Computed values

We ran EAM (force field) on trigonal CoFe in No. 164 and found that its mean atomic volume is 11 Å³/atom. In experiments on CoFe (Pm-3m), the volume is 11.66 Å³/atom (diffraction).
When monoclinic Ag2AuCu2In7 in No. 3 is calculated with r2SCAN, the lattice constant a is 5.366 Å, the b-axis lattice constant is 9.609 Å, the lattice parameter c is 5.445 Å, the calculated density is 9.048 g cm⁻³, the nearest-neighbor distance averaged over all atoms is 2.801 Å and the interaxial angle β in the conventional cell is 118.6 deg.
When monoclinic Al4As3Sb in No. 8 (biaxially strained by +4.5% in the (010) plane, cell otherwise fixed) is calculated with PBEsol, the hole eff. mass (directional harmonic avg.) is 0.147 m_e, the strain energy is 44.69 meV/atom and the average of the two in-plane principal stresses (tension taken as positive) is 5.971 GPa.
We ran PBEsol on wurtzite AlSb (under biaxial strain of +1.6% in the (0001) plane) and found that its min. optical phonon freq. at Γ (imag. as negative) is 44.50 1/cm.
We ran PBEsol on rhombohedral GeSi7 in No. 160 (biaxially strained by +1.6% in the (0001) plane, cell otherwise fixed) and found that its electron band mass is 0.27 m_e.
We ran PBE on monoclinic C4MoSi3 in No. 8 (uniaxially strained by -1% along [001]) (remark: doubtful: the average over energy may be far from the value at the Fermi level itself, and can even change the other way) and found that its electronic density of states near the Fermi level (within about 0.4 eV) is 0.231 states/eV per atom.
We ran PBE on hexagonal GePd4Si in No. 187 (using the Ru4GeSi cell parameters) and found that its electronic density of states near the Fermi level (within about 0.2 eV) is 0.435 states/eV per atom.
When orthorhombic Hf2Mg3O7 in No. 36 (under biaxial strain of +4.5% in the (001) plane) is calculated with LAK, the electron band mass is 0.44 m_e.
We ran rVV10+SOC on trigonal Al4In2N3Sb3 in No. 156 and found that its mean atomic volume is 20 Å³/atom.
We ran LDA on a sheet of GeS2Sc2Te2 (-1% in-plane biaxial strain) and found that its strain energy is 2.346 meV/atom and its avg. in-plane σ_2D (tension > 0) is -1.822 N/m.
We ran r2SCAN+rVV10 on Ni2Al in P-3m1 (+1.5% uniaxial strain along [11-20]) and found that its mean atomic volume is 11 Å³/atom.
When rhombohedral CdF4Sn in No. 166 is calculated with LDA, the electron band mass is 0.53 m_e.